Simulation summary

[SevenNet-0 (machine-learned potential)] Ba2H3Br in P-3m1, #164: volume = 22 Å³ per atom; vs measured: volume 21.56 Å³/atom (diffraction)
[r2SCAN+rVV10] Al2OTeCl2 in Pmmn, #59, P = 1 GPa: density of states within about 0.4 eV of the Fermi level = 0.124 states/eV per atom
[DFT-PBEsol] CsRb2MnO4 in I-4, #82, constrained to the CsRb2ReO4 lattice: magnetic moment = 0.2 μB per atom
[DFT-PBEsol] Sn2Sb3O10 in C2/m, #12: density of states within about 0.4 eV of the Fermi level = 0.193 states/eV per atom
[rVV10] NbMn2Fe in P4/mmm, #123, constrained to the NbRu2Fe lattice: density of states within about 0.2 eV of the Fermi level = 1.477 states/eV per atom, mean Fermi velocity = 2.278 10⁵ m/s, spin polarisation near the Fermi level = 5.21 %, largest spin moment on one atom = 2.284 μB, magnetocrystalline anisotropy (positive for an easy axis) = -0.005 meV/atom, magnetocrystalline anisotropy per volume (positive for an easy axis) = -0.057 MJ/m³
[rev-vdW-DF2] Br in P2_1/c, #14: shear modulus (Hill average) = 8.31 GPa, Young's modulus (Hill average) = 20.83 GPa, Poisson's ratio (Hill average) = 0.253
[rMS-RPBEl] CaMgAg3AuIn2 in R3m, R3m order with 50% unlike pairs: theoretical band gap = 0.0 eV
[optB88-vdW] TiAgF6 in P-1, #2: largest spin moment on one atom = 0.598 μB
[DFT-HSE06] Ba3SrMg4 in P4/mmm, #123, under uniaxial strain of -1.5% in the [001] direction: density of states within about 0.2 eV of the Fermi level = 0.652 states/eV per atom
[DFT-r2SCAN] YbMn2Ge2 in I4/mmm, #139, +1.6% (001) biaxial strain, out-of-plane dimension fixed (remark: not the ground state): mean distance to the nearest neighbour = 2.689 Å, shortest distance from Yb to its first shell of neighbours = 3.243 Å, longest distance from Yb to its first shell of neighbours = 3.438 Å
[DFT-PBEsol] Cu9Hg2Ge in P4/mmm, #123, constrained to the Cu9Zn2Ge lattice: density of states within about 0.4 eV of the Fermi level = 0.250 states/eV per atom
[DD-r2SCANH] C3H6O in P2_1/c, #14: theoretical band gap = 8.1 eV
[GW (G0W0@r2SCAN)] α-tetrathiafulvalene (C6H4S4) in P2_1/c, #14: theoretical band gap = 3.1 eV
[DFT-HSE06] Pd2CuSn in P4/mmm, #123: bulk modulus = 148 GPa
[PET-OMat-S (machine-learned potential)] Ti2NbAl5 in I4/mmm, #139: lowest optical phonon at the zone centre (negative if imaginary) = 153.0 cm⁻¹
[WC+SOC] CdGa3 in Cmmm, #65, under uniaxial strain of +2% in the [010] direction: density of states within about 0.2 eV of the Fermi level = 0.360 states/eV per atom, mean Fermi velocity = 11.77 10⁵ m/s